DFT results

- monoclinic B3PAsSb (#8): PET-OMAD-S (machine-learned potential) volume 14.1 Å³/atom
- monoclinic IrPt2 (#12): SOGGA11 volume 14.9 Å³/atom
- monoclinic Ag3Cd2BiO6 (#12): HSE12 volume 15.6 Å³/atom
- rhombohedral magnesium telluride (#166): PET-OMat-S+D3(BJ) (machine-learned potential) volume 31.8 Å³/atom; vs observed: MgTe (P63mc): volume = 33.00 Å³/atom (diffraction)
- tetragonal SrLu2S2H4 (#139), under uniaxial strain of -0.5% in the [100] direction: PBEsol volume 14.0 Å³/atom
- tetragonal Y5Ag (#123): SevenNet-0 (machine-learned potential) volume 30.0 Å³/atom
- tetragonal Sr3Ga2S6 (#139): PBEsol volume 23.3 Å³/atom
- trigonal TiSn2S5Se (#156): rVV10 volume 22.9 Å³/atom
- rhombohedral CaCuF6 (#148), under biaxial strain of -1.6% in the (0001) plane: r2SCAN volume 12.6 Å³/atom
- triclinic ordered InSe2.5S0.5 (#1), under uniaxial strain of +2% in the [001] direction: HSE06+D3(BJ) volume 26.7 Å³/atom
- rhombohedral CaMnSi2O6 (#148), under uniaxial strain of -3% in the [11-20] direction: r²SCAN+rVV10 volume 12.4 Å³/atom; vs observed: unstrained CaMnSi2O6 (C2/c): volume = 11.48 Å³/atom (diffraction)
- monoclinic SbAsTeSe2 (#8): r²SCAN+D3(BJ) volume 27.9 Å³/atom
- RhAsSe (Pca21): r2SCAN volume 17.7 Å³/atom
- orthorhombic InGa2P3 (#20): r2SCAN volume 22.0 Å³/atom
- trigonal NbTa5C6 (#164): rSCAN volume 11.1 Å³/atom
- tetragonal V2In (#139), under biaxial strain of -1% in the (001) plane: LDA volume 14.9 Å³/atom
- tetragonal BeCu2 (#139): HSE06 volume 10.5 Å³/atom
- rhombohedral In5Ga2As7 (#160): GFN1-xTB (tight binding) volume 26.4 Å³/atom
- Zn5S4Se (Imm2): PET-OMat-S (machine-learned potential) volume 20.8 Å³/atom
- CsRbMgSe2 (I-4m2): optB88-vdW volume 36.8 Å³/atom
- SnSi3 (R3m), +0.8% biaxial strain in the (0001) plane: r2SCAN volume 23.8 Å³/atom
- rhombohedral ordered PbS0.5Te0.5 (#166): HSE06 volume 30.3 Å³/atom
- zinc-blende mercury(II) selenide (#216), under biaxial strain of -2% in the (110) plane: r2SCAN volume 29.0 Å³/atom; vs observed: unstrained HgSe (F-43m): volume = 27.98 Å³/atom (diffraction)
- tetragonal potassium sulfhydrate (#107): HSE06 volume 26.1 Å³/atom